Computed values

In the lab, CrAl7 (orthorhombic) shows a density of 3.027 g/cm³ (X-ray). At the r²SCAN level, cubic CrAl7 in No. 225 shows a crystal density of 3.21 g/cm3, a ΔE vs. competing phases of 43 meV per atom, an energy of cohesion of 3.64 eV atom⁻¹ and an electronic density of states at the Fermi level N(EF) of 0.39 per eV per atom. According to r2SCAN+rVV10, tetragonal Ga4S in No. 87 has a net magnetic moment μ of 0.00 μ_B/atom. At the r2SCAN+rVV10 level, tetragonal NiSi3P4 in No. 121 shows a bulk modulus of 118 GPa. According to r²SCAN, melilite-type Er2Be2GeO7 (201) has a surface energy per unit area of 1.38 J m⁻². According to r²SCAN, hexagonal In2Se2S in No. 169 (temperature: 300) has a phonon thermal conductivity along the c axis at 300 K from r2SCAN Boltzmann transport calculations of 1.66 W m-1 K-1. At the r²SCAN level, rhombohedral ThHg6 (0001) in No. 148 shows a work function of 3.96 eV. According to r²SCAN, Al2Ge2O7 in C2/c has a κL along the highest-κ direction at 300 K (r2SCAN, BTE) of 12.50 W m-1 K-1. At the r2SCAN+U level, tetragonal Ba2CuScO4 in No. 123 shows a bulk modulus of 97 GPa. According to r²SCAN, orthorhombic KNb3O8 (potassium triniobate) in No. 63 has a shear modulus G of 26 GPa and an elastic modulus of 68 GPa. According to r²SCAN, Ni4InSb in P-6m2 has a cell volume per atom of 13.6 Å3/atom. According to HSE06, Mg2CdZn2Te5 in I-4m2 has a calculated energy gap of 2.24 eV. According to r2SCAN+rVV10, for the best-conducting or the mean polarisation, cubic La4GeTe3 in No. 221 (remark: above a zero of ε1 at 1.32 eV that is too damped to count) has a lowest plasmon excitation energy (polarization-averaged or polarized along the best-conducting direction) of 10.87 eV. At the r2SCAN, from the Fermi surface level, Zr2CN in R-3m shows a ⟨ħω_p⟩ of 6.05 eV. In experiments on SnS2 (P-3m1), the highest zone-centre phonon is 339 cm⁻¹ (single crystal, room-temperature far-infrared reflectivity). At the HSE06+D3 level, orthorhombic SnS2 (tin disulfide) in No. 72 shows a frequency of the highest optical mode at Γ calculated with the HSE06 hybrid functional, neglecting LO–TO splitting of 415 cm⁻¹, a fraction of the total IR intensity in the strongest line (HSE06) of 68 %, an IR intensity of the strongest mode (HSE06) of 490 km/mol per formula unit, a summed intensity of all IR-active modes per unit volume with the HSE06 hybrid functional of 8.82 km/mol per Å³ and a wavenumber of the most intense infrared band calculated with HSE06 of 301 cm⁻¹. At the r2SCAN+DMFT at 600 K with no U on the anions, paramagnetic, from the conductivity under 0.5 eV level, rhombohedral ordered Zr0.5Ti0.5N in No. 166 shows a ħω_p (DMFT, σ(ω) integrated from 0 to 0.5 eV) of 7.51 eV. At the r2SCAN+U level, orthorhombic La3MoO7 in No. 31 (remark: the magnetic order is undecided) shows a net magnetic moment μ of 0.09 μ_B/atom.